Calculated properties

When AlCuS$_4$Zn$_2$ (I-4) is calculated with r2SCAN, the ρ$_{calc}$ is 3.83 g/cm3, the decomposition energy (negative if stable) is 3 meV/atom and the cohesive energy of the solid is 3.75 eV/atom.
When orthorhombic CrO$_3$Tb is calculated with HSE06 (remark: 4f levels left out), the computed bandgap is 4.42 eV. When it is measured, the band gap is 3.27 eV (powder, UV-Vis diffuse reflectance).
When CoTc$_5$ (Cmmm) is calculated with r2SCAN, the bulk elastic modulus is 292 GPa.
We ran HSE06 on Mg2CdS3 (C2/m) and found that its computed smallest direct gap is 2.67 eV and its computed E$_g$^SOC is 2.67 eV.